Simulation summary

Calculations on AgCu₂InS₄ in No. 121 with PET-OMat-S (machine-learned potential) yield a C44 of 22.68 GPa and a Poisson's ratio (Voigt–Reuss–Hill average) of 0.395.

With MN15-L, we obtain for ZrSn₂S₄Se₂ in No. 8 ((010) biaxial strain, ε_∥ = +1.5%, ε_⊥ = 0) a calculated min. direct gap of 1.523 eV.

As measured, unstrained YAlO3 (Pnma) has a refractive index of 1.938 (at 589 nm). With HSE06+BSE, we obtain for YAlO₃ in No. 74 ([100] axis strained uniaxially by -2%) an index of refraction n at a wavelength of 589 nm accounting for electron-hole attraction of 2.065.

Measurements on In2S3 (R-3c) find a volume of 21.83 Å³/atom (diffraction). Calculations on In₂S₃ in No. 167 with PET-OMat-S+D3(BJ) (machine-learned potential) yield a V/N of 22.2 Å^3/atom.

Calculations on MoNi₅ in No. 65 with HSE06 hybrid DFT yield a calculated E_g of 0.00 eV.

When SiSe2 (Ibam) at ambient pressure is measured, the volume is 28.25 Å³/atom (diffraction). Calculations on SiSe2 in Ibam (at 8 GPa) with DFT-LDA yield a V/N of 20.4 Å^3/atom.

With N12, we obtain for NaAuPbTe2 in P2/c a conduction-band effective mass of 0.30 m0.

Calculations on ScHf₂N₂ in No. 71 (at the lattice parameters of ScTi₂N₂) with rSCAN yield a DOS within ~0.2 eV of E_F of 0.498 states/eV per atom.